Computed values

We ran PBEsol on InZnTi4N2 [P-6m2, #187] (remark: without LO-TO splitting) and found that its maximum zone-center phonon frequency (no LO-TO splitting) is 614 cm-1. When Al4NbZr [F-43m, #216] (-0.5% biaxial strain in the (001) plane) is calculated with PBEsol, the mean density of states in a window of roughly ±0.2 eV centred on E_F is 0.379 states/eV per atom, the ΔE vs. the undeformed cell is 0.788 meV/atom and the average in-plane stress (tensile positive) is -1.556 GPa. When Ba4PI4Br [C2/m, #12] (+1.6% biaxial strain in the (100) plane, other dimensions held) is calculated with PBEsol (remark: without LO-TO splitting), the maximum zone-center phonon frequency (no LO-TO splitting) is 197 cm-1. We ran TASK on Na2HPS4 [P1, #1] and found that its hole effective mass (harmonic mean over directions) is 1.812 m₀. When Mg2H2O3 [P-3m1, #164] (-1% uniaxial strain along [11-20]) is calculated with r2SCAN+D3(BJ), the volume per atom is 8.3 Å3/atom. When TiV2SiC4 [P3m1, #156] (+1.5% uniaxial strain along [0001]) is calculated with MACE-MPA-0 (machine-learned potential), the volume per atom is 11.8 Å3/atom. We ran HSE06 on CuIrW2 [I4/mmm, #139] (remark: without LO-TO splitting) and found that its maximum zone-center phonon frequency (no LO-TO splitting) is 225 cm-1. We ran r2SCAN on ZrCu2Na2Se4 [C2/m, #12] (on the lattice of Na2Cu2ZrS4) and found that its lowest optical-branch frequency at the BZ center (negative for an imaginary mode) is 64.75 cm-1. When ordered AlAs0.625Sb0.375 [R3m, #160] is calculated with PET-OMAD-S (machine-learned potential), the C44 is 29.39 GPa, the Poisson's ratio (Voigt–Reuss–Hill average) is 0.272, the Vickers hardness predicted by an empirical model is 4.838 GPa, the isotropic aggregate V_P is 5.090 km/s, the polycrystalline transverse sound velocity is 2.849 km/s and the Debye characteristic temperature from elastic data is 322.3 K. We ran PBEsol on CuScMg [I4mm, #107] and found that its C13 is 48.13 GPa, its C33 is 88.60 GPa, its C44 is 49.82 GPa, its direction-averaged ω_p is 5.146 eV, its intraband plasma energy for polarisation parallel to the basal plane is 5.140 eV and its c-axis unscreened plasma energy is 5.158 eV. We ran BKS (force field) on pyrite-type silicon dioxide [Pa-3, #205] and found that its volume per atom is 7.1 Å3/atom. In the lab, SiO2 (P3221) shows a volume of 12.58 Å³/atom (298 K, diffraction). We ran PBEsol on Cd2Mg4TeSe5 [P1, #1] and found that its bulk modulus K is 46 GPa.